formula & space group & case & functional & remark & result & experimental value \\
\hline
Y2ZrScP2 & Immm & +1.6% biaxial strain in the (001) plane, other dimensions held & WC & - & theoretical energy gap 0.00 eV & - \\
tetragonal TaPt & P4/nmm & ε$_{biax}$ = +3% in the (100) plane & DFT-PBEsol & - & volume per atom 16.7 Å^3/atom & - \\
rhombohedral MgCN$_2$ & R$\bar{3}$m & - & DFT-r2SCAN & doubtful & c-axis κ$_{lat}$ at 300 K 31.20 W m⁻¹ K⁻¹ & - \\
Fr2ZnTe2 & Ibam & - & DFT-PBEsol & doubtful & hole effective mass (harmonic mean over directions) 0.940 mₑ & - \\
triclinic Mg$_4$Si$_3$GeN$_8$ & P1 & +2.4% axial strain in the [010] direction & DFT-HSE06 & - & theoretical energy gap 5.01 eV & - \\
hexagonal WC & - & ε$_{biax}$ = +3% in the (11$\bar{2}$0) plane & r²SCAN+SOC & - & N(E) within ~0.2 eV of E$_F$ 0.119 states/eV per atom; E$_{strained}$ − E$_{unstrained}$ 51.46 meV atom⁻¹; average in-plane normal stress (+ tensile, − compressive) 25.32 GPa & - \\
Mn2InSbO6 & R3 & - & DFT (LDA) & not the ground state & N(E) within ~0.2 eV of E$_F$ 0.264 states/eV per atom; near-E$_F$ spin polarization 93.96 %; maximum spin magnetic moment on a single atom 4.472 μB & Mn2InSbO6 (alloy, R3): ordered moment = 3.2 μB (for Mn, 2 K, neutron powder diffraction) \\
orthorhombic BaCd$_2$F$_6$ & Immm & - & PET-MAD-S 1.6 (machine-learned potential) & - & volume per atom 15.0 Å^3/atom & - \\
trigonal ZrHfS$_3$Te & P3m1 & - & r²SCAN+rVV10 & - & volume per atom 24.9 Å^3/atom & - \\
RbIn2TlSe4 & P-6m2 & - & DFT-r2SCAN & - & density ρ 6.190 g/cm3; mean nearest-neighbor separation 2.933 Å; a 4.069 Å; length of lattice vector c 15.63 Å; average of the 6 shortest interatomic distances from the In site 2.793 Å & - \\
BaSrAg4S4 & C2/m & - & AM05 & - & heat of formation -0.84 eV atom⁻¹ & - \\
tetragonal MgZn$_2$S$_3$ & P$\bar{4}$m2 & - & r²SCAN+D3(BJ) & - & heat of formation -1.25 eV atom⁻¹ & - \\
rhombohedral CoPtH$_6$ & R$\bar{3}$ & - & DFT-PBEsol & - & C$_{13}$ 50.75 GPa; C$_{33}$ 127.3 GPa; C$_{44}$ 19.90 GPa; maximum spin magnetic moment on a single atom 0.664 μB; polycrystalline Poisson's ratio ν (Hill average) 0.341; longitudinal sound velocity v$_l$ (polycrystalline) 3.535 km/s & - \\
orthorhombic Sr$_2$IrNi$_2$ & Immm & - & DFT-PBEsol & - & minimum optical phonon frequency ω$_{min}$ at the Γ point (imaginary modes negative) 89.07 cm^-1; electron-phonon coupling constant λ 0.195; electron mean free path (EMFP) at 300 K 9.338 nm & - \\
tetragonal PdIn$_2$ & I4/mcm & - & DFT-PBEsol & - & volume per atom 20.0 Å^3/atom & - \\
tetragonal WRu & P4$_2$/mmc & - & PET-OMat-S (machine-learned potential) & - & volume per atom 15.3 Å^3/atom & - \\